DFT results

Measurements on TiO2 (P42/mnm) find a volume of 10.39 Å³/atom (300 K, diffraction). Calculations on TiO2 [P42/nmc] with PBEsol yield an atomic volume of 9.7 Å^3/atom.

Calculations on Ru4Mn2MoZr [R-3m, #166] (-0.75% equibiaxial strain in (0001)) with PBEsol yield a strain perpendicular to the (0001) plane of 0.599 %.

Calculations on ZnCd4Mg2S7 [R-3m, #166] (+2% equibiaxial strain in (0001)) with HSE06 yield a calculated Eg of 1.44 eV.

With LDA, we obtain for SrSnHf2O6 [P4/mmm] a calculated Eg^dir of 3.005 eV.

With LDA, we obtain for 1T-HfSe2 [P-3m1] (+3% biaxial strain in the (0001) plane) (remark: doubtful: the gap is so narrow that the bands may be inverted) an electron band mass of 0.51 m_0.

Calculations on Na2Li2VO4 [Cmcm] with r2SCAN yield a largest atomic spin magnetic moment of 0.910 Bohr magnetons.

Calculations on Zn5Pt5CdCa [P3m1, #156] with r2SCAN yield a N(E) within ~0.4 eV of EF of 0.393 states/eV per atom.

In experiments on Mn0.50Zn0.50 (alloy, β1, CsCl type, Pm-3m), the ordered moment is 3.4 μB (for Mn, canted, total Mn moment, neutron diffraction). Calculations on ZnMn [Pm-3m, #221] with RPBE (remark: not the ground state) yield a largest atomic spin magnetic moment of 3.151 Bohr magnetons.